We ran MACE-MPA-0+D3(BJ) (machine-learned potential) on YSc₂N₃ (#12) and found that its volume is 12 Å^3/atom.

When unstrained HgSe (F-43m) is measured, the volume is 27.98 Å³/atom (diffraction). We ran GGA-PBEsol on zinc blende HgSe (#216) (+1.2% biaxial strain in the (111) plane) and found that its volume is 29 Å^3/atom.

When Si₃GeC₂ (#9) (-2.4% biaxial strain in the (001) plane) is calculated with CHGNet 0.3.0 (machine-learned potential), the volume is 13 Å^3/atom.

When Ga₅AlP₂As₄ (#146) (at 6 GPa) is calculated with PET-OMAD-S+D3(BJ) (machine-learned potential), the volume is 20 Å^3/atom.

We ran GGA-PBE on VSi (#38) (+0.5% uniaxial strain along [001]) and found that its volume is 13 Å^3/atom.

We ran PET-MAD-S 1.6 (machine-learned potential) on Y₂ScInN₄ (#12) and found that its volume is 13 Å^3/atom.

We ran rev-vdW-DF2 on WReSe₄ (#187) (at 6 GPa) and found that its volume is 19 Å^3/atom.

When InB₅N₆ (#38) is calculated with SevenNet-0+D3(BJ) (machine-learned potential), the volume is 11 Å^3/atom.

When HfNbCN (#123) is calculated with GGA-PBE, the volume is 11 Å^3/atom.

We ran GGA-PBE on Ti2TaPd3Ge3 (Amm2) (+1.5% biaxial strain in the (100) plane) and found that its volume is 16 Å^3/atom.

When Heusler MnNi2Ge (Fm-3m) is calculated with SevenNet-0 (machine-learned potential), the volume is 12 Å^3/atom.

We ran PBE+D3(BJ) on TaMo₃Se₈ (#187) (-0.8% biaxial strain in the (0001) plane) and found that its volume is 20 Å^3/atom.

We ran PET-OMAD-S (machine-learned potential) on Lu₂In₃Zn₃ (#25) and found that its volume is 20 Å^3/atom.

We ran SevenNet-0 (machine-learned potential) on PtPdSi₂ (#26) (-1% biaxial strain in the (001) plane) and found that its volume is 15 Å^3/atom.

We ran MACE-MPA-0+D3(BJ) (machine-learned potential) on W₄S₅Se₃ (#156) (-2% biaxial strain in the (0001) plane) and found that its volume is 18 Å^3/atom.

In experiments on PbSe (Fm-3m), the volume is 28.45 Å³/atom (120 K, diffraction). When rock salt PbSe is calculated with PET-OMat-S (machine-learned potential), the volume is 30 Å^3/atom.